crystal	symmetry	system	theory	calculated electronic band gap [eV]	experimental value
Cu3Ti-type Cu3Sn	-	+3.6% biaxial (001) strain at constant perpendicular cell length	PBE+D3(BJ)	0.00	unstrained Cu3Sn (Cmcm): band gap 0 eV (metallic, no gap)
ScInAlN3	P3m1, no. 156	+1% biaxial (0001) strain at constant perpendicular cell length	PBEsol	1.62	-
RbKAs2F12	P-1, no. 2	lattice fixed to that of CsKAs2F12	AM05	5.11	-
B2AlSb3	C2221, no. 20	-	HSE06@PBE	0.89	-